formula, symmetry, case, expt., method, remark, E_vac − E_CBM [eV]
PbSnSTe, No. 160, "(11-20) slab, 4.4 Å thick film", -, PBE, -, 3.44
InGaMgO4, No. 160, "(11-20) slab, 5.0 Å thick film", -, LDA, -, 4.44
demicheleite-(I) (bismuth thioiodide), -, "(010) slab, 6.3 Å thick film", "BiSI (Pnma): electron affinity = 4.3 eV (film, nanostructure, UPS ionisation energy minus optical gap)", PBEsol, -, 4.11
cadmium diarsenate (Cd2As2O7), -, "(110)-oriented film, roughly 11 angstroms thick", -, PBE0@PBE, -, 4.50
Sn2Ge2SSe3, Pm, "sheet, 2 layers", -, rev-vdW-DF2, doubtful, 4.26
SnPtS2Se2, No. 6, "2D form, layer number N = 1", -, vdW-DF-cx, doubtful, 5.09
wurtzite zinc monoxide, -, "(10-10) slab, 5.7 Å thick film", "electron affinity = 4.6 eV (single crystal, (10-10) face, sputtered and annealed, extrapolated to time zero after annealing, ARUPS)", LDA, -, 4.99
γ-copper monobromide, -, "(110) slab, 3.9 Å thick film", -, revPBE+U, -, 2.88
ZnSnSb2, -, "(110) film, about 9 Å thick, with P for the outermost Sb", -, PBEsol, -, 4.60
SnGeS2Se2, -, sheet, -, rev-vdW-DF2, doubtful, 5.86
CrSBr, Pmmn, "sheet, 1 layer", -, rev-vdW-DF2, -, 5.50
InBAs2, No. 160, "(11-20) slab, 3.8 Å thick film", -, revPBE+D3(BJ), -, 3.95
3R-MoSe2, R3m, "sheet, 2 layers", -, r2SCAN+rVV10, doubtful, 4.07
cadmium indium selenide (CdIn2Se4), No. 121, "(101) slab, 10.6 Å thick film", -, HSE06@PBE, -, 4.61
marcasite-type FeP2, Pnnm, "(010) surface, 16.9 Å film", -, PW91, doubtful, 5.21
LiAsSe2, No. 12, "(110) slab, 10.9 Å thick film", -, PBEsol, -, 4.63
dicesium tin hexaiodide double perovskite, -, "(111) slab, 13.3 Å thick film", -, PBE, -, 5.41
plumbous bromide (PbBr2), No. 64, "2D form, number of layers: 2", -, rev-vdW-DF2, -, 4.47
InGaSe2, No. 160, "2D form, number of layers: 3", -, HSE06@PBE, doubtful, 4.17
stannic sulfide (SnS2), -, "As(S) in a sheet, 1 of 24 replaced", -, HSE06+D3(BJ), doubtful, 6.30
BiSb3, No. 160, "(11-20) slab, 8.8 Å thick film", -, PBEsol, -, 4.23
Mg2PCl, No. 156, "(11-20) slab, 11.9 Å thick film", -, RPBE, -, 3.21
LiAgCl2, No. 166, "(11-20) slab, 3.7 Å thick film", -, PBEsol, -, 3.17
tetradymite-type Sb2SeTe2, -, "2D form, layer number N = 1", -, revPBE+D3, -, 4.13
orthorhombic calcium dichloride, No. 58, "(010) slab, 16.2 Å thick film", -, PBE, -, 2.61
boron nitride (BN), No. 187, "2D form, number of layers: 3", "BN (cubic, F-43m): electron affinity = -0.3 eV", r2SCAN+rVV10, -, 1.05
Na2Li2TeSe, No. 160, "(11-20) slab, 11.8 Å thick film", -, PBE, -, 2.00
SnPtSe4, C2/m, "sheet, 3 layers", -, PBE, -, 4.88
WSeS, -, sheet, -, r²SCAN, doubtful, 3.50
GeSiN2O, No. 4, "(100) slab, 4.8 Å thick film", -, PBE+D3(BJ), -, 4.11
hexagonal Na3Bi, P63/mmc, "(0001) surface, 9.6 Å film", -, PBEsol, -, 2.74
BaYbPBr, R3m, "(11-20) surface, 8.9 Å film", -, PBE, 4f levels left out, 2.20